Computed values

r²SCAN+rVV10 predicts that HgCu2SiTe3S (Cm, no. 8) (remark: without LO-TO splitting) has a top optical phonon of 453 cm⁻¹.
r2SCAN gives sodium tetracyanoborate (Fd-3m, no. 227) (remark: without LO-TO splitting) a top optical phonon of 2324 cm⁻¹.
r²SCANh gives B4 zinc oxide (remark: without LO-TO splitting) a top optical phonon of 557 cm⁻¹. Measurements on it find a highest zone-centre phonon of 551.7 cm⁻¹ (single crystal, 10 K, inelastic neutron scattering).
r2SCAN predicts that Hf3Ca2O8 (C2/m, no. 12) (remark: without LO-TO splitting) has a top optical phonon of 660 cm⁻¹.
r²SCANh predicts that thortveitite-type cadmium pyrovanadate (remark: without LO-TO splitting) has a top optical phonon of 951 cm⁻¹.
HSE06 predicts that orthorhombic yttrium tungstate (Pbcn, no. 60) (remark: without LO-TO splitting) has a top optical phonon of 1039 cm⁻¹.
r2SCAN predicts that Nb3Li3TeO12 (P1, no. 1) (remark: without LO-TO splitting) has a top optical phonon of 913 cm⁻¹.
HSE06 predicts that AgAl3As2Te2 (P-4m2) (remark: without LO-TO splitting) has a top optical phonon of 381 cm⁻¹.